First-principles data

| formula | space group | case | functional | remark | result | experiment |
|---|---|---|---|---|---|---|
| Ga6CdAs4Se4 | P-42m | - | r²SCAN, static, by perturbation theory | - | powder-averaged static d 42.34 pm/V; largest static d for like polarisations 57.85 pm/V | - |
| AsTeI | R3m | - | HSE06+D3 | - | formation energy -0.10 eV per atom | - |
| WVLiS4 | Pmma | gap: G0W0, wavelength: 589, thickness: 30 | r²SCAN+rVV10 with independent particles and G0W0's gap, where absorption reaches 1 per μm | by direct transitions alone, 0.41 eV above the indirect gap | photon energy at which absorption reaches 1 per μm 1.53 eV | - |
| SnInBiGeTe6 | R3 | - | r²SCAN+rVV10 | - | shear modulus 14 GPa; Young's modulus 34 GPa | - |
| HfTi3W2Al2 | Pn-3m | - | DFT-r2SCAN | - | magnetic moment 0.00 μB per atom | - |
| SnTlF6 | R-3 | - | DFT-r2SCAN | - | formation energy -2.38 eV per atom | - |
| ordered InSb0.5As0.5(100) surface | P-4m2 | - | r²SCAN+rVV10 | - | surface energy 0.59 J/m² | - |
| HfMgSb2O8(100) surface | Immm | - | DFT-r2SCAN | - | ionization energy 7.71 eV | - |
| CsNb3Se3 | P21/m | (10-1) surface | DFT-r2SCAN | - | work function 3.24 eV | - |
| Cd2LaNaTe2S2 | R-3m | - | r²SCAN+rVV10 | - | shear modulus 15 GPa; Young's modulus 40 GPa | - |
| Ga2OF4 | P-3c1 | - | DFT-r2SCAN | - | formation energy -2.66 eV per atom | - |
| kesterite-type copper zinc germanium selenide | - | - | DFT-HSE06 | - | calculated least direct gap 1.05 eV; calculated band gap with spin-orbit coupling 0.98 eV | band gap 1.38 eV (powder, diffuse reflectance) |